[hybrid DFT (HSE06)] tetragonal Cu2InAlS4 (I-42m): calculated smallest direct gap = 1.76 eV
[hybrid DFT (HSE06)] tetragonal AgCuCdSiSe4 (I-4): calculated smallest direct gap = 1.68 eV
[hybrid DFT (HSE06)] rhombohedral HgZnSeS (R3m): calculated smallest direct gap = 1.23 eV
[hybrid DFT (HSE06)] trigonal CaBi2O6 (P-31m): calculated smallest direct gap = 3.08 eV, D_calc = 6.96 g/cm^3, energy relative to competing phases = 36 meV per atom
[hybrid DFT (HSE06)] Zn4SeS3 (R3m): calculated smallest direct gap = 2.72 eV
[hybrid DFT (HSE06)] monoclinic Sr2CdBr6 (P2_1/c): calculated smallest direct gap = 4.67 eV
[hybrid DFT (HSE06)] triclinic TiSn4O10 (P-1): calculated smallest direct gap = 3.78 eV, calculated energy gap including spin-orbit interaction = 3.79 eV, D_calc = 6.47 g/cm^3, energy relative to competing phases = 25 meV per atom
[r2SCAN0] B20 RuGe: calculated smallest direct gap = 1.52 eV, calculated energy gap including spin-orbit interaction = 1.27 eV, D_calc = 10.40 g/cm^3, energy relative to competing phases = -70 meV per atom [measured: band gap 0.15 eV (B20 cubic, ceramic, electrical resistivity)]